Task: estimate the r²SCAN result for Ca2HfO4 (Pbam).
Answer: volume 13.1 Å³ per atom

Q: What does r²SCAN give for CuNd2Zn (Fm-3m)?
A: The volume is 23.9 Å³ per atom.

Task: estimate the GGA-PBE result for Cr3HC2O2 (P-6m2).
Answer: volume 8.1 Å³ per atom

Q: What does r2SCAN+rVV10 give for SeO2 (selenium dioxide) (Pm)?
A: The volume is 16.6 Å³ per atom.
Experiment gives SeO2 (P42/mbc) a volume of 14.65 Å³/atom (173 K, diffraction).

Task: estimate the r²SCAN result for CoS4Ti2 (C2/m).
Answer: volume 16.3 Å³ per atom

Task: estimate the GGA-PBE result for FeHfTa4O13 (Cm).
Answer: volume 14.1 Å³ per atom

Task: estimate the r²SCAN result for NaGeH3 (germylsodium) (R3m).
Answer: volume 14.8 Å³ per atom

Q: What does GGA-PBE give for GeHf2O6 (C2/c)?
A: The volume is 11.2 Å³ per atom.

Task: estimate the GGA-PBE result for MnCuAs (copper manganese arsenide) (P-62m).
Answer: volume 14.9 Å³ per atom

Q: What does r²SCAN give for Ag3Cs3F13 (P1)?
A: The volume is 19.7 Å³ per atom.

Q: What does BEEF-vdW give for L10 CdPd?
A: The volume is 18.0 Å³ per atom.
In experiments on it, the volume is 16.64 Å³/atom (diffraction).

Task: estimate the r²SCAN result for B4CO4 (Cmc21).
Answer: volume 7.2 Å³ per atom